{"formula": "tetragonal Pr2PbH2", "sg": "I4/mmm, tetragonal", "case": "no spin", "xc": "r²SCAN", "energy of formation [eV per atom]": -0.76}
{"formula": "cubic NaTl2ScF6", "sg": "Fm-3m, cubic", "case": "(210) surface", "xc": "r²SCAN", "surface energy [J/m²]": 0.39}
{"formula": "CdFe2O4 spinel ferrite", "xc": "r²SCAN+U", "energy of formation [eV per atom]": -1.58, "observed": "formation enthalpy -1065 kJ/mol, or -1.5769 eV/atom (298 K)"}
{"formula": "alpha-MnMoO4", "sg": "C2/m, monoclinic", "xc": "r²SCAN+U", "net moment [μB per atom]": 0.00}
{"formula": "cubic TiNiSb", "sg": "F-43m, cubic", "xc": "r²SCAN", "largest atomic moment [μB]": 0.46, "magnetisation [T]": 0.00, "size of the spin polarisation at Fermi level [%]": 0.00, "lead of parallel spins over the best other order [meV per magnetic atom]": -9}
{"formula": "In2AlP3", "sg": "I-4m2", "xc": "r²SCAN", "volume [Å³ per atom]": 23.9}
{"formula": "ZnCr2F12", "sg": "P-1", "xc": "HSE", "calculated least direct gap [eV]": 2.80}
{"formula": "rhombohedral ordered MgSe0.8S0.2", "sg": "R-3m, rhombohedral", "xc": "r²SCAN", "density [g/cm³]": 3.92, "energy above competing phases [meV/atom]": 17, "cohesive energy [eV/atom]": 3.66}
{"formula": "hexagonal PdNb3S6", "sg": "P6322, hexagonal", "xc": "r²SCAN", "remark": "the magnetic order is undecided", "largest atomic moment [μB]": 0.14, "magnetisation [T]": 0.00, "size of the spin polarisation at Fermi level [%]": 0.00, "lead of parallel spins over the best other order [meV per magnetic atom]": -1}
{"formula": "infinite-layer SrFeO2", "sg": "P4/mmm", "xc": "r²SCAN", "volume [Å³ per atom]": 13.7, "observed": "volume 13.84 Å³/atom (diffraction)"}
{"formula": "trigonal Ca2SnCl6", "sg": "P-31m, trigonal", "xc": "r²SCAN+rVV10", "bulk modulus [GPa]": 34}
{"formula": "wurtzstannite Cu2CdGeS4", "xc": "r²SCAN", "energy of formation [eV per atom]": -0.52}
{"formula": "hexagonal LiCuGe", "sg": "P-6m2, hexagonal", "case": "(10-12) surface", "xc": "r²SCAN", "surface energy [J/m²]": 0.70}
{"formula": "rhombohedral PbAc2I2", "sg": "R-3m, rhombohedral", "xc": "HSE", "calculated least direct gap [eV]": 0.88, "calculated band gap with spin-orbit coupling [eV]": 0.38}
{"formula": "orthorhombic ZnNi4O6", "sg": "Cmcm, orthorhombic", "xc": "r²SCAN", "net moment [μB per atom]": 0.00}
{"formula": "orthorhombic Rb2Al2O(OH)6", "sg": "Aea2, orthorhombic", "xc": "r²SCAN", "volume [Å³ per atom]": 11.9}